Computed values

crystal	symmetry	case	method	result	measured
tetragonal In2AsP	P-4m2	-	DFT (r2SCAN)	net spin moment 0.00 Bohr magnetons per atom	-
rhombohedral MgScAlO4	R3m	-	hybrid DFT (HSE06)	calculated Eg 6.12 eV	-
double perovskite Ba2NiWO6	-	-	DFT (r2SCAN)	formation energy per atom -2.62 eV/atom	-
xifengite (Fe5Si3)	-	-	DFT (r2SCAN)	rigidity modulus 75.3 GPa; elastic modulus (E) 199 GPa	Young's modulus 225 GPa (polycrystal, 273 K, flexural resonance)
cubic La2PCl3	Pn-3m	-	r2SCAN+rVV10	volume 27.0 A^3/atom	-
orthorhombic K4PtSe5	Pmm2	without spin polarization	r2SCAN+rVV10	formation energy per atom -0.98 eV/atom	-
monoclinic Ni7O8	C2/m	-	r2SCAN+U	volume 9.5 A^3/atom	-
CoZn3	Pm-3m	-	DFT (r2SCAN)	density 8.35 g/cc; cohesion energy 2.30 eV/atom; N(EF) 0.534 per eV per atom	-
plumboselite (Pb3O2(SeO3))	-	-	hybrid DFT (HSE06)	calculated Eg 3.27 eV	-
tetragonal Mn3Os	I4mm	-	DFT (r2SCAN)	formation energy per atom -0.08 eV/atom	-
alpha-NaAlO2	R-3m	-	derived from r2SCAN and from AFQMC on cohesion (with the RPA's size correction)	cohesive energy per unit volume (AFQMC) 0.574 eV/Å³	-
tetragonal CsAgHgTe2	I-4m2	-	hybrid DFT (HSE06)	calculated Eg 1.02 eV	-